Calculations on the Ac1 Au2(10-11) surface (P6/mmm) with r2SCAN+rVV10 yield a surface formation energy of 0.99 J m⁻².
Calculations on Li1 O3 Pa1 (Cmcm) with r²SCAN yield a volume of 11.5 Å^3/atom.
With HSE06, we obtain for SnTe (R3m) a theoretical bandgap energy of 0.34 eV. Experiment gives SnTe (NaCl type, Fm-3m) a band gap of 0.18 eV (300 K).
Calculations on wurtsalt ZnZrN2 with a calculation of effective masses (r2SCAN on HSE06's structure, without spin-orbit coupling) yield a splitting between the top two valence bands at the VBM of 0.00 eV.
With r²SCAN, we obtain for Mg1 Ru2 S3 (I4/mmm) a bulk elastic modulus of 62 GPa.
Calculations on the Nb2 Pt1 Te4(103) surface (C2/m) with r²SCAN yield a surface formation energy of 0.21 J m⁻².
With the study of a defect (r2SCAN, against HSE06's band edges), we obtain for the H interstitial (H(i)) in Cd1 In1 P1 S1 (R3m) a mid-gap defect formation energy in the most favourable chemical-potential limit of 1.10 eV.
With r2SCAN+D4, we obtain for Ta3Nb2O11BrF (P1) a theoretical bandgap energy of 0.00 eV.
Calculations on Li1 Si8 Y7 (Pmmn) with r²SCAN yield a shear modulus μ of 59 GPa and a Young's modulus (Y) of 143 GPa.
Calculations on a neutral missing Ni atom (v(Ni)) in Hf1 Ni2 Pt1 (P4/mmm) with r²SCAN yield a change in total supercell magnetisation on introducing a vacancy of 0.00 μB.
Calculations on Cu6 H2 Ni1 Os6 Ru3 Zn2 (P3m1) with r²SCAN yield a theoretical bandgap energy of 0.00 eV.
Calculations on Ca1 Ni1 Si1 (P213) with r²SCAN yield a magnetic moment of 0.00 μB per atom.
With PBEsol, we obtain for Cd1 N1 Ti2 (P-3m1) a D_calc of 6.60 g/cc, an energy relative to competing phases of 23 meV per atom and a density of states at the Fermi level of 0.79 per eV per atom.
With r²SCAN, we obtain for the (118) surface of Ac3Ni4Rh2B6C3 (I4/mmm) (no spin) a surface formation energy of 1.37 J m⁻².
With r²SCAN, we obtain for Al1 Ni2 Si1 (Fm-3m) a D_calc of 6.42 g/cc, an energy relative to competing phases of 46 meV per atom, a cohesive energy of 4.93 eV/atom and a density of states at the Fermi level of 0.28 per eV per atom.
Calculations on Ba6 Cu4 In1 O10 Sc3 Se4 (Amm2) with r²SCAN yield a D_calc of 6.12 g/cc, an energy relative to competing phases of -11 meV per atom and a cohesive energy of 5.33 eV/atom.
With RPBE, we obtain for the Bi2 O1 Pr4(112) surface (I4/mmm) a ΔE_N (RPBE) of -1.68 eV.
Calculations on the (0001) surface of ScInSe2 (R-3m) with r2SCAN+rVV10 yield a surface formation energy of 0.24 J m⁻².
Calculations on Nb2Mo2O11 (Pmn21) with r²SCAN yield a volume of 14.1 Å^3/atom.
With r2SCAN+rVV10, we obtain for AgGa(CO3)2 (R-3) a magnetic moment of 0.00 μB per atom.
With r²SCAN, we obtain for O3 W1 (P-3) a volume of 14.3 Å^3/atom. In experiments on O3 W1 (P21/c), the volume is 13.22 Å³/atom (diffraction).
Calculations on the (20-1) surface of RbTi5O8 (C2/m) with r²SCAN (remark: on (20−1), next to Ti) yield a kinetic barrier to dissociation of surface-bound H2 with the r2SCAN meta-GGA of 0.23 eV, a dissociative adsorption barrier of gas-phase H2 (r2SCAN) of 0.03 eV, a r²SCAN co-adsorption energy of adjacent H2 fragments of -0.56 eV and a transition-state energy ETS for dissociative adsorption of H2 (r²SCAN) of 0.03 eV.
Calculations on Cs4 Mg1 S3 (P-1) with G0W0 from r2SCAN yield a bandgap calculated with G0W0 of 4.31 eV.
Calculations on Ge2 O10 Pt1 Si2 Sr1 (P-421c) with PBE0 yield a volume of 14.5 Å^3/atom.
With r2SCAN+rVV10, we obtain for Cu1 Gd1 Hg6 S8 Se8 Zn8 (Cm) a ΔEf of -0.66 eV/atom.
With r²SCAN, we obtain for O2 Sc3 Se2 (R-3m) a bulk elastic modulus of 111 GPa.
Calculations on Bi1 Cu4 K2 O8 (P2/c) with r²SCAN yield a D_calc of 5.17 g/cc, an energy relative to competing phases of 52 meV per atom, a cohesive energy of 3.82 eV/atom and a density of states at the Fermi level of 0.11 per eV per atom.
Calculations on Al4 Ca1 Hf4 Mg3 O24 Y4 (I-4) with r2SCAN+U ΔSCF, scaled to measurement yield an estimated energy of the first Ce³⁺ 4f–5d absorption band of 3.22 eV.
With r2SCAN+U+rVV10, we obtain for Mo2 Ni1 O7 (P-1) a bulk elastic modulus of 59 GPa.
With r2SCAN+rVV10, we obtain for a neutral missing As atom (v(As)) in As4 Ca8 Cd3 Mg1 Te6 (Pm) a change in total supercell magnetisation on introducing a vacancy of 0.00 μB.
Calculations on zircon-type ScVO4 (I41/amd) with r²SCAN yield a hole self-trapping energy of 0.23 eV and a single-particle level of the hole polaron measured from the VBM of 0.86 eV.
Calculations on As3 Cs1 Rh4 Zn1 (P4/mmm) with r2SCAN+rVV10 yield a ΔEf of -0.51 eV/atom.